formula, space group, case, theory, remark, result, measured
germanium monosulfide, P6₃mc, -, HSE06+D3, -, volume 26 Å³ per atom, GeS (Pnma): volume 20.48 Å³/atom (diffraction)
Ir₂Pt(0001), P3̄m1, slab: large, RPBE, -, adsorption energy of F by RPBE 0.94 eV, -
BaMn₃Co₈Ge₃As₂, P4̄m2, -, DFT-r2SCAN, the magnetic order is undecided, net moment 1.3 μB per atom, -
Ba₃IrO₆, C2/m, -, DFT-HSE06, -, theoretical band gap 1.9 eV, -
Pb₃S₂F₂, I2₁3, -, DFT-r2SCAN, -, density 6.42 g/cm³; energy above competing phases 162 meV/atom; cohesive energy 3.60 eV/atom, -
Cu₄Si₅O₁₂, P4̄2₁c, spin polarisation off, DFT-HSE06, -, theoretical least direct gap 3.66 eV; density 2.81 g/cm³, -
PZT 50/50, P4mm, "neutral oxygen monovacancy, O-rich chemical potentials", DFT-r2SCAN, -, defect formation energy 5.3 eV, -
Zn₂₃GeMo₈N₃₂, P1, spin polarisation off, r2SCANh, -, theoretical band gap 1.6 eV, -